Computed values

K2Se3 [Cmc21, No. 36], free carriers (electrons) / HSE06 with spin–orbit coupling / Seebeck coefficient S at T = 600 K and doping concentration 1e+18 cm⁻³ -566 uV/K / Seebeck coefficient S at T = 600 K and doping concentration 1e+19 cm⁻³ -369 uV/K / Seebeck coefficient S at T = 600 K and doping concentration 1e+20 cm⁻³ -181 uV/K / Seebeck coefficient S at T = 600 K and doping concentration 1e+21 cm⁻³ -37 uV/K
In3AsTe3 [Cm, No. 8], free carriers (electrons) / r²SCAN with spin–orbit coupling (remark: The undoped crystal's own electrons and holes change the coefficient by 10 μV/K or more up to 10¹⁸ per cm³ at 300 K, up to 10¹⁹ at 600 K and up to 10¹⁹ at 900 K, and the second set's often at heavier doping and lower temperature too. Those values hang on the gap, and on giving electrons and holes the same relaxation time. r2SCAN usually makes a gap too narrow. HSE06 gives these bands a gap of 0.37 eV) / Seebeck coefficient S at T = 600 K and doping concentration 1e+18 cm⁻³ -86 uV/K / Seebeck coefficient S at T = 600 K and doping concentration 1e+19 cm⁻³ -108 uV/K / Seebeck coefficient S at T = 600 K and doping concentration 1e+20 cm⁻³ -65 uV/K
MgNa4Si2Se6 [C2, No. 5] / DFT-r2SCAN / frequency of the highest polar LO mode 532 cm-1
ZrCu4Te4 [I-42m, No. 121] / DFT-HSE06 / high-frequency dielectric constant 8.94 / real part of the refractive index 2.99 / n_max − n_min 0.030 / sub-gap reflectivity R 0.249 / electronic part of the polarisability (α_el) 38.1 Å³ per formula unit
TeS2 [C2, No. 5] / r²SCAN with spin–orbit coupling / intrinsic electron or hole concentration at 600 K 5.7e+14 per cm³ / intrinsic electron or hole concentration at 900 K 7e+16 per cm³
half-Heusler BiNiGd, temp. 300 K / DFT-r2SCAN / third-order anharmonic force in classically sampled thermal configurations as a percent of the harmonic force 15 / percent of heat-carrying phonon scattering due to four-phonon processes 8 / percent of lattice heat conduction due to interband phonon tunneling 1
Ca3SeF3 [R-3, No. 148] / DFT-r2SCAN / frequency of the highest polar LO mode 407 cm-1
Ga2SiF6 [Pnnm, No. 58] / DFT-r2SCAN / largest phonon frequency in the Brillouin zone 772 cm-1 / maximum longitudinal phonon frequency at the Gamma point 772 cm-1 / average phonon frequency 299 cm-1 / Debye temperature Θ_D based on the mean phonon frequency ⟨ω⟩ 573 K / largest phonon band gap 152 cm-1 / zero-point energy 55.5 meV per atom
Sr4GeN4 [C2/c, No. 15] / DFT-r2SCAN / static relative permittivity 16.4
orthorhombic LaTiO3 [Pnma] / r²SCAN+U / largest phonon frequency in the Brillouin zone 656 cm-1 / average phonon frequency 309 cm-1 / Debye temperature Θ_D based on the mean phonon frequency ⟨ω⟩ 593 K / largest phonon band gap 72 cm-1 / zero-point energy 57.5 meV per atom / mass-specific isochoric heat capacity at 298 K 0.432 kJ/(kg K)
boron carbide (B13C2), C 1s level, reference: graphite, in space group 194 / DFT-r2SCAN / E_B referred to the Fermi level 281.09 eV / binding energy shift ΔE_B -3.31 eV / initial-state component of the XPS chemical shift -3.18 eV / core-hole screening contribution to the binding energy shift -0.13 eV
Sc5La3O12 [Ia-3d, No. 230], temp. 600 K / DFT-r2SCAN / lattice thermal conductivity 2.3 W m⁻¹ K⁻¹ / isotopically pure lattice thermal conductivity 2.3 W m⁻¹ K⁻¹ / κ_ph with boundary scattering for 100 nm grains 1.9 W m⁻¹ K⁻¹ / phonon thermal diffusivity D_ph 0.85 mm²/s / heat capacity at constant volume (C_v) 2.73 MJ/(m³ K) / C_v-weighted anharmonic phonon linewidth as % of frequency 5.3
Sr6HoScB6O18 [R-3, No. 148] / DFT-r2SCAN / mass-specific isochoric heat capacity at 298 K 0.499 kJ/(kg K)
cubic perovskite CsCdF3 [Pm-3m] / DFT-r2SCAN / lattice vibrational free energy at 50 K 31 meV per atom / lattice vibrational free energy at 100 K 27 meV per atom / lattice vibrational free energy at 200 K 6 meV per atom / lattice vibrational free energy at 298 K -25 meV per atom / lattice vibrational free energy at 600 K -164 meV per atom / lattice vibrational free energy at 1000 K -407 meV per atom
FER-type zeolite SiO2 [Immm, No. 71] / DFT-r2SCAN (remark: has imaginary modes; without LO-TO splitting) / highest-frequency Γ mode without LO–TO splitting 1269 cm-1; vs experiment: SiO2 (P42/mnm): highest zone-centre phonon = 966.2 cm⁻¹ (Raman)
Na4CoTeO6 [P2/c], at 600 K / r²SCAN+U / third-order anharmonic force in classically sampled thermal configurations as a percent of the harmonic force 24 / percent of heat-carrying phonon scattering due to four-phonon processes 21 / percent of lattice heat conduction due to interband phonon tunneling 31